Simulation summary

crystal	space group	case	method	remark	volume per atom [Å^3/atom]	expt.
Cu2HgAl2S5	Cm	Cm site ordering, fraction of unlike pairs = 53%	MACE-MPA-0 (machine-learned potential)	-	20.7	-
La2Zr2O7 pyrochlore	-	(001) plane strained biaxially by +1%	DFT (PBEsol)	-	14.2	unstrained La2Zr2O7 (Fd-3m): volume = 14.26 Å³/atom (diffraction)
Co2Rh3NiAl6	Pm	-	r2SCAN meta-GGA	-	12.4	-
alpha-Pt2Si	-	(100) plane strained biaxially by +3.6%	PET-OMat-S (machine-learned potential)	-	16.1	unstrained Pt2Si (I4/mmm): volume = 15.49 Å³/atom (diffraction)
Li2SnGeSe4	Cm	-	SevenNet-0 (machine-learned potential)	doubtful: it relaxed to a cell whose proportions differ from the given one's by over 8%	25.4	-
CsRbLi4As2	Pmm2	-	MACE-MPA-0 (machine-learned potential)	-	27.2	-
FeSbSe	P21/c	(001) plane strained biaxially by +1.2%	DFT (PBEsol)	-	17.8	-
In2S2Te	Immm	-	PET-OMat-S (machine-learned potential)	-	28.3	-
Nb2Mo2CN3	P3m1	at 3 GPa	PET-OMAD-S (machine-learned potential)	-	10.3	-
Ta4IrPt3Al4	Amm2	P = 10 GPa	PET-MAD-S 1.6 (machine-learned potential)	-	15.1	-
I	I4/mmm	at 4 GPa	r2SCAN+D3(BJ)	-	33.0	I (Cmce) at ambient pressure: volume = 41.15 Å³/atom (100 K, diffraction)
Ga2Al4N3As3	Cm	under uniaxial strain of -2% in the [010] direction	PET-OMat-S (machine-learned potential)	-	16.3	-
Sb2O2Se	Immm	-	DFT (PBEsol)	-	20.5	-
Mg2CdZnTe4	C2	-	PBEsol+D3	-	31.2	-
TaRu2	P6422	-	r2SCAN meta-GGA	-	15.3	-
Ba2FePbO6	Fm-3m	at 9 GPa	PET-OMat-S (machine-learned potential)	not the ground state	13.6	-
K7Li5Sb4O16	P2	-	r2SCAN meta-GGA	-	14.4	-
Cu2GeSe3	Fdd2	at 4 GPa	DFT (PBEsol)	-	20.2	Cu2GeSe3 (Cc) at ambient pressure: volume = 21.48 Å³/atom (293 K, diffraction)
PdAu3Ga6	P3m1	-	DFT (PBEsol)	-	18.2	-
TiNb2Pb	P42/mmc	-	HSE06 hybrid DFT	-	18.8	-
Sn3Pb3C4Ge2	Pmm2	under uniaxial strain of -1% in the [100] direction	r2SCAN meta-GGA	-	21.1	-
Al7Ni5	Pmm2	-	DFT (PBEsol)	-	12.9	-
Hf2Zr5C3N4	R3m	-	DFT (PBEsol)	-	12.1	-
CsRb3P2Br10	Pmm2	-	DFT-LDA	-	32.8	-